Formula	Space group	System	Method	Remark	Result	experiment
NaLiTa2O6	#65	-	DFT (PBEsol)	doubtful	hole effective mass m_h* harmonically averaged over directions 1.669 m_0	-
PbF2 (lead difluoride)	#225	-	WC	-	V/N 17.1 Å³/atom	volume = 18.02 Å³/atom (diffraction)
D022 TaPd3	#139	-	DFT (PBE)	-	density of states N(E) averaged over approximately E_F ± 0.2 eV 0.372 states/eV per atom; Fermi velocity averaged over the Fermi surface 5.160 10⁵ m/s	-
Pt6GeSi2	#174	biaxial ε_∥ = +3%, (0001) plane	r2SCAN meta-GGA	-	V/N 15.0 Å³/atom	-